BaTe3 (P-421m, tetragonal) was studied in r2SCAN, where its mean atomic volume equals 36.2 Å^3/atom.
NbMn2NiAs2 (Pmc21) was studied in r2SCAN, where its mean atomic volume equals 14.5 Å^3/atom.
Within r2SCAN, Zn2CdMgS4 (I-42m, tetragonal) is found to have a mean atomic volume of 21.6 Å^3/atom.
Fe13Ti7O30 (P1) was studied in r2SCAN, where its mean atomic volume equals 10.3 Å^3/atom.
Within r2SCAN+U, Mn3P2O8 (P21/c, monoclinic) is found to have a mean atomic volume of 12.1 Å^3/atom. Experimentally, Mn3P2O8 (P21/c) has a volume of 12.00 Å³/atom (diffraction).
CoAgPO4 (P-1, triclinic) was studied in r2SCAN+U+rVV10, where its mean atomic volume equals 11.5 Å^3/atom. In the lab, it shows a volume of 11.54 Å³/atom (diffraction).
Mn3SnC (Pm-3m) was studied in r2SCAN, where its mean atomic volume equals 13.7 Å^3/atom.
Within r2SCAN, ScMgNb (P4/nmm) is found to have a mean atomic volume of 21.7 Å^3/atom.